Q: What does PBE give for LaNaO6Ru2 (I-42m) (biaxial ε∥ = -0.8%, (001) plane) (remark: doubtful)?
A: The density of states N(E) averaged over approximately EF ± 0.2 eV is 0.399 states/eV per atom and the spin polarization P close to the Fermi level is -51.42 %.

Task: estimate the MACE-MPA-0 (machine-learned potential) result for WC-type NNb (P-6m2) (biaxial ε∥ = -1.6%, (0001) plane).
Answer: volume per atom 10.7 A^3/atom
As measured, unstrained NNb (P-6m2) has a volume of 10.44 Å³/atom (diffraction).

Task: estimate the HSE06 result for Bi3STe2 (P-3m1) (biaxially strained by -2.4% in the (0001) plane, cell otherwise fixed) (remark: doubtful: the gap is so narrow that the bands may be crossed or inverted).
Answer: theoretical direct gap Eg,dir 0.242 eV

Task: estimate the PBE result for Sc3Mn2Sb3 (P63/mcm).
Answer: volume per atom 20.7 A^3/atom

Task: estimate the WC result for Fe4PdRu (Cmme).
Answer: magnetic moment 1.43 Bohr magnetons per atom

Task: estimate the PBE+D3(BJ) result for AsNbO4 (Pmn2_1) (under uniaxial strain of +1.2% in the [001] direction).
Answer: a-axis lattice constant 3.931 angstrom, lattice constant b 7.260 angstrom, lattice constant c 6.311 angstrom, density ρ 4.275 g/cm^3, mean nearest-neighbour (NN) spacing 1.854 angstrom and d_min(O–first shell) 1.759 angstrom

Q: What does PBE give for SrTaSbO6 (F-43m) (on the lattice of CaTaSbO6)?
A: The theoretical band gap is 2.24 eV.

Task: estimate the PBE result for CHf2N (C2/m).
Answer: density of states N(E) averaged over approximately EF ± 0.2 eV 0.229 states/eV per atom